DFT results

When the (0001) surface of Ag2In3 (P-3m1) (17.5 Å film) is calculated with PBEsol, the work function is 4.29 eV. We ran PBEsol on Ba substituting for Y in tetragonal YOCl (P4/nmm) (1 in 8) (remark: doubtful) and found that its net magnetic moment of the simulation cell (spin only) is 0.000 μB and its maximum spin magnetic moment on a single atom is 0.000 μB. We ran SCAN on a neutral Si-on-Ge antisite (site 2 of 2) in Si2CGe (P3m1) (32-atom cell) and found that its density of states within about 0.4 eV of the Fermi energy is 0.122 states/eV per atom. Experimentally, CdTe (F-43m) has a longitudinal speed of sound of 3.35 km/s (zincblende), a transverse speed of sound of 1.7 km/s (zincblende, 300 K) and a Debye temperature of 160 K (zincblende, calorimetric, low-temperature limit). We ran bond-order (force field) on CdTe and found that its v$_L$ (polycrystal) is 3.150 km s⁻¹, its isotropic aggregate V$_S$ is 1.642 km s⁻¹ and its Debye temperature from elastic constants is 168.7 K. When Sb$_{\mathrm{In}}^{0}$ in ordered Ga$_{0.5}$In$_{0.5}$Sb (No. 156) (36-atom cell, chemical potentials of the pure elements) is calculated with PBE (remark: doubtful), the defect formation energy is 1.14 eV. In the lab, BP (F-43m) shows a band gap of 2.0 eV (298 K). We ran r2SCAN0 on wurtzite BP (P63mc) and found that its theoretical widest band gap in the vicinity of the Fermi level is 2.335 eV and its theoretical highest occupied to lowest unoccupied eigenvalue gap is 2.335 eV. When SnPtSSe$_3$ (No. 156) is calculated with vdW-DF-C09 (remark: doubtful: the average over energy may be far from the value at the Fermi level itself, and can even change the other way), the density of states within about 0.4 eV of the Fermi energy is 0.107 states/eV per atom. When Ni$_{\mathrm{Rh}}$ in CuAl2-type Zr$_2$Rh (1 in every 8 substituted) is calculated with LDA (remark: doubtful: it includes the strain energy of another functional's geometry), the substitution energy is 0.56 eV. When the (010) surface of NiAuSn8 (C222) (17.5 Å film) is calculated with LDA (remark: doubtful), the density of states within about 0.2 eV of the Fermi energy is 0.470 states/eV per atom. As measured, bulk Ga2O3 (α (corundum), R-3c) has a smallest direct gap of 5.3 eV. We ran PBE0@PBE on the (0001) corundum-type Ga$_2$O$_3$ surface (film thickness 6.8 Å) and found that its theoretical smallest direct gap is 5.281 eV. When the (111) antifluorite Ir$_2$P surface (film thickness 16.1 Å) is calculated with PBE, the theoretical energy gap is 0.00 eV. When Y$_2$PS (No. 123) is calculated with SevenNet-0 (machine-learned potential), the atomic volume is 22.0 A^3/atom. We ran r2SCAN on a neutral As-on-In antisite in In2Ga2P3As (Cmm2) (32-atom cell) and found that its average outward displacement of the defect's nearest neighbors is -0.008 Å and its max. displacement of host atoms is 0.106 Å. We ran PBEsol on Sn$_{\mathrm{Si}}^{0}$ (site 2 of 2) in ordered Sn$_{0.25}$Si$_{0.25}$Ge$_{0.5}$ (No. 160) (32-atom cell, chemical potentials of the pure elements) and found that its defect formation energy is -0.06 eV. When Bi2Te3 (R-3m) is measured, the volume is 33.95 Å³/atom (diffraction). When Bi$_2$Te$_3$ (No. 166) is calculated with LDA, the atomic volume is 32.8 A^3/atom. When F$_{\mathrm{O}}$ (site 2 of 2) in SiO$_2$ (No. 182) (1 in every 24 substituted) is calculated with PBE, the substitution energy is 3.66 eV. When Hf4TiN5 (I4/mmm) is calculated with PBEsol, the theoretical energy gap is 0.00 eV. In experiments on NaCl (Fm-3m), the surface energy is 0.3 J/m² (in air, splitting). When the (110) NaCl surface (film thickness 4.0 Å) is calculated with r2SCAN (remark: doubtful: it includes the strain energy of another functional's geometry), the surface energy per unit area is 0.34 J/m². When the (11$\bar{2}$0) ilmenite NaSbO$_3$ surface (No. 148) (film thickness 5.3 Å) is calculated with LDA, the IP is 7.01 eV. When the (10$\bar{1}$0) ordered W$_{0.5}$Mo$_{0.5}$N surface (No. 164) (film thickness 7.3 Å) is calculated with PBEsol, the surface energy per unit area is 2.30 J/m². When the (100) surface of NaAu2CdGe2 (Imm2) (4.3 Å film) is calculated with PBE, the surface energy per unit area is 0.50 J/m². When C$_{\mathrm{Ge}}^{0}$ in GeSi$_2$C$_2$Sn (No. 156) (24 atoms per supercell) is calculated with PBEsol, the density of states within about 0.4 eV of the Fermi energy is 0.133 states/eV per atom. When Sn$_2$Ge$_3$SiN$_8$ (No. 6) is calculated with AM05, the atomic volume is 13.3 A^3/atom. We ran PBE on a 2D form of ordered InTe$_{0.5}$Se$_{0.5}$ (remark: doubtful) and found that its IP is 5.56 eV. We ran PBEsol on Va$_{\mathrm{W}}^{0}$ (next to 4 Nb and 4 W) in NbW$_4$ (No. 139) (Nb-rich limit, 25-atom supercell) and found that its defect formation energy is 3.69 eV. In the lab, bulk AgP2BiSe6 (R-3) shows a band gap of 1.44 eV (single crystal, optical transmission). When a 2D form of AgP$_2$BiSe$_6$ (No. 148) (2-layer stack) is calculated with HSE06@PBE, the theoretical energy gap is 2.31 eV. Measurements on Al2O3 (phase not stated) find a mean surface energy of 0.905 J/m² (polycrystal). When the (100) surface of theta-Al2O3 (C2/m) (22.9 Å film) is calculated with WC (remark: doubtful: it includes the strain energy of another functional's geometry), the surface energy per unit area is 0.99 J/m². When the (100) B$_2$Te$_5$ surface (No. 87) (film thickness 3.8 Å) is calculated with revPBE (remark: doubtful: the cell's symmetry or starting geometry may have kept it from a lower structure), the work function is 5.11 eV. We ran MACE-MPA-0+D3(BJ) (machine-learned potential) on Br$_{\mathrm{S}}$ (site 3 of 3) in ordered SnS$_{1.5}$Se$_{0.5}$ (No. 156) (1 in every 12 substituted) and found that its substitution energy is -0.24 eV. In experiments on MoN (phase not stated), the work function is 5.33 eV (capacitor top electrode material). We ran PBEsol on the (11-20) surface of WC-type MoN (P-6m2) (7.2 Å film) and found that its work function is 4.25 eV. We ran r2SCAN on Bi$_{\mathrm{Ti}}$ (site 3 of 3) in TiSiC$_2$ (No. 156) (1 in every 9 substituted) and found that its theoretical widest band gap in the vicinity of the Fermi level is 1.138 eV and its theoretical highest occupied to lowest unoccupied eigenvalue gap is 0.000 eV. When the (110) CaHfIrZn surface (No. 216) (film thickness 4.7 Å) is calculated with PBEsol, the surface energy per unit area is 0.83 J/m².